First-principles data

When monoclinic HfO₂ (space group P2₁/c, monoclinic) ((010) biaxial strain, ε = -3%) is calculated with WC, the average electron effective mass is 1.07 mₑ. We ran DFT-PBEsol on BaSrHf₂O₆ (space group P4/mmm, tetragonal) and found that its cell parameter a is 5.835 angstrom, its unit-cell parameter c is 4.124 angstrom, its theoretical density is 8.018 g/cm³ and its mean nearest-neighbour distance is 2.232 angstrom. We ran DFT-PBEsol on MgAg (space group R3̄m, rhombohedral) and found that its cell volume per atom is 18.1 Å³ per atom. Experimentally, MgAg (Pm-3m) has a volume of 18.16 Å³/atom (diffraction). When LiAsO2 (space group P3m1) is calculated with SevenNet-0+D3(BJ) (machine-learned potential), the enthalpy of formation is -1.43 eV atom⁻¹. When NbAs (space group I4₁md, tetragonal) is calculated with DFT-PBE, the Hill-averaged shear modulus GH is 85.90 GPa, the Young's modulus (Voigt–Reuss–Hill average) is 218.5 GPa, the elastic stiffness constant C11 is 264.9 GPa, the elastic stiffness constant C12 is 137.1 GPa, the elastic stiffness constant C13 is 107.9 GPa and the elastic stiffness constant C33 is 215.3 GPa. When Mo₂Cu (space group P3̄m1, trigonal) is calculated with MACE-MPA-0 (machine-learned potential), the lowest zone-centre optic mode frequency (negative when imaginary) is -54.72 cm^-1. We ran rev-vdW-DF2 on W₃MoSe₈ (space group P6̄m2, hexagonal) and found that its enthalpy of formation is -0.58 eV atom⁻¹. We ran PET-OMat-S (machine-learned potential) on RbAlO₂ (space group Fd3̄m, cubic) and found that its Hill-averaged shear modulus GH is 41.97 GPa, its Young's modulus (Voigt–Reuss–Hill average) is 108.8 GPa, its elastic stiffness constant C11 is 112.9 GPa, its elastic stiffness constant C12 is 76.90 GPa, its elastic stiffness constant C44 is 73.16 GPa and its νH is 0.296. We ran HSE06@PBE on SnGeSi6O16 (space group C2) (+1% biaxial strain in the (010) plane) and found that its computed direct gap Eg,dir is 5.846 eV. We ran DFT-PBE on CdZn₅S₅Se (space group P3m1, trigonal) and found that its cell parameter a is 3.934 angstrom, its unit-cell parameter c is 19.41 angstrom, its theoretical density is 4.332 g/cm³, its mean nearest-neighbour distance is 2.381 angstrom, its minimum distance from Se to its nearest neighbors is 2.445 angstrom and its d_max from Se to its first coordination shell is 2.477 angstrom. When Sr2SnTiO6 (space group P4/mmm) is calculated with DFT-PBEsol (remark: doubtful), the direction-averaged hole mass mh (harmonic mean) is 1.076 mₑ. When Sc₂CoSiN₄ (space group P6̄m2, hexagonal) is calculated with PW91, the total magnetic moment per atom is 0.17 Bohr magnetons per atom. We ran DFT (r2SCAN) on LiGa₃ (space group Pm3̄m, cubic) (same cell size and shape as LiAl₃) and found that its computed band gap is 0.00 eV. When WMoIrCoCu₄ (space group Amm2, orthorhombic) ((001) biaxial strain, ε = -1%) is calculated with DFT-PBEsol, the cell volume per atom is 12.6 Å³ per atom. When NbMo₂WSe₈ (space group Pmm2, orthorhombic) ((010) biaxial strain, ε = -1.5%) is calculated with DFT (LDA), the electronic DOS in a window of about ±0.4 eV centered on the Fermi energy is 0.353 states/eV per atom. We ran DFT-PBEsol on Ga5Sb4Bi (space group Cm) and found that its enthalpy of formation is -0.07 eV atom⁻¹. When InAlBN₃ (space group P3m1, trigonal) is calculated with PET-OMAD-S (machine-learned potential) (remark: without LO-TO splitting), the highest Γ-point phonon frequency is 1103 cm^-1. When Hf₃MoN₄ (space group Pmn2₁, orthorhombic) (+2.4% [001] uniaxial strain, lateral dimensions fixed) is calculated with DFT (LDA), the electronic DOS in a window of about ±0.4 eV centered on the Fermi energy is 0.397 states/eV per atom, the strain energy is 10.20 meV per atom and the σ (uniaxial, tension positive) is 12.11 GPa. When Mg₂Cd₂S₃Se (space group Cmmm, orthorhombic) is calculated with DFT-PBE (remark: without LO-TO splitting), the highest Γ-point phonon frequency is 284 cm^-1. We ran DFT-PBEsol on Pb₃ZrTi₂O₉ (space group P4mm, tetragonal) ((001) biaxial strain, ε = +1%) and found that its strain along the (001) plane normal is -1.663 %. We ran WC on K₂LiLuCl₆ (space group R3̄m, rhombohedral) (remark: without LO-TO splitting) and found that its highest Γ-point phonon frequency is 378 cm^-1. We ran DFT (LDA) on InY2AlN4 (space group P3m1) (remark: doubtful) and found that its direction-averaged hole mass mh (harmonic mean) is 1.808 mₑ. We ran optB88-vdW on K₃NaTe₂O₈ (space group P3̄m1, trigonal) and found that its average electron effective mass is 0.55 mₑ. When Pt₂Ni₃Cu₅ (space group C2/m, monoclinic) (-1.5% uniaxial strain parallel to [100]) is calculated with DFT-PBE, the strain energy is 1.914 meV per atom and the σ (uniaxial, tension positive) is -3.203 GPa.